DFT results

According to r2SCAN+rVV10, Mo2N(100) deposited on MgB4(100) has an interface dipole of 0.83 eV.
According to HSE06+SOC, holes in CsB3H8 (Cmcm) has a 600 K Seebeck coefficient when doped to 1e+18 carriers per cubic centimeter of 820 μV/K, a 600 K Seebeck coefficient when doped to 1e+19 carriers per cubic centimeter of 621 μV/K, a 600 K Seebeck coefficient when doped to 1e+20 carriers per cubic centimeter of 423 μV/K and a 600 K Seebeck coefficient when doped to 1e+21 carriers per cubic centimeter of 223 μV/K.
At the r2SCAN+SOC level, ThSe2 (thorium diselenide) (Pnma, orthorhombic) (remark: The undoped crystal's own electrons and holes change the coefficient by 10 μV/K or more up to 10¹⁸ per cm³ at 900 K, and the second set's often at heavier doping and lower temperature too. Those values hang on the gap, and on giving electrons and holes the same relaxation time. r2SCAN usually makes a gap too narrow. HSE06 gives these bands a gap of 1.03 eV) shows an undoped thermopower at 600 K with ∇T along a of -20 μV/K, an undoped thermopower at 900 K with ∇T along a of 14 μV/K and an intrinsic Seebeck coefficient along the c axis at 900 K of 8 μV/K.
At the HSE06+SOC level, electrons in Ge7Si25 (P1) shows a (PF/τ)_max (900 K) of 63 ×10¹⁰ W/(m K² s).
At the r²SCAN level, Ce3Ru2Au2Si4 (Immm) shows an Au quadrupolar coupling magnitude of 510 MHz and a position of the highest-frequency peak in the gold NQR spectrum of 256 MHz.
According to HSE06+D3, α-dysprosium has an atomic volume of 30.5 Å3/atom. Experimentally, Dy (P63/mmc) has a volume of 31.53 Å³/atom (49 K, diffraction).
At the r²SCAN level, the 197Au Mössbauer effect in strontium gold fluoride Sr2AuF6 (Cmce, orthorhombic) shows a Mössbauer quadrupole splitting of gold of 0.23 mm/s, an Au-site V_zz of 2.07 ×10²¹ V/m² and an EFG asymmetry (Au) of 0.58.
According to r2SCAN+SOC, AgCu(BF4)2 (P-3m1, trigonal) (remark: The undoped crystal's own electrons and holes change the coefficient by 10 μV/K or more up to 10¹⁹ per cm³ at 600 K and up to 10²⁰ at 900 K, and the second set's often at heavier doping and lower temperature too. Those values, of which some even have their sign reversed, hang on the gap, and on giving electrons and holes the same relaxation time. r2SCAN usually makes a gap too narrow. HSE06 gives these bands a gap of 3.28 eV; The holes are so heavy that they may hop rather than move in bands, which the calculation assumes) has an undoped thermopower at 600 K with ∇T along a of -890 μV/K and an intrinsic Seebeck coefficient along the c axis at 600 K of -890 μV/K.
At the r2SCAN+SOC level, Zr2MnZn (P4/mmm) shows a magnetic anisotropy constant K of -0.28 MJ/m³ and an E_MAE of -0.13 meV per magnetic atom.
According to r2SCAN+SOC, intermetallic TiVAu (P4/nmm, tetragonal) has a magnetic anisotropy constant K of -2.06 MJ/m³ and an E_MAE of -0.62 meV per magnetic atom.
According to r²SCAN, MnAl2Se3S (P1, triclinic) has a root-mean-square displacement of manganese atoms along a at 298 K of 0.113 Å, an rms displacement u_rms of Mn along [010] at T = 298 K of 0.111 Å, an rms thermal displacement of Mn atoms parallel to c at 298 K of 0.123 Å, a root-mean-square displacement of aluminum atoms along a at 298 K of 0.104 Å, an rms displacement u_rms of Al along [010] at T = 298 K of 0.104 Å and an rms thermal displacement of Al atoms parallel to c at 298 K of 0.101 Å.
At the r²SCAN level, a-SiO2 with a CrSr overlayer (remark: a learned potential made the glass; the effective work function missed its lab check) shows an unrelaxed interfacial separation energy per unit area of 2.378 J/m2.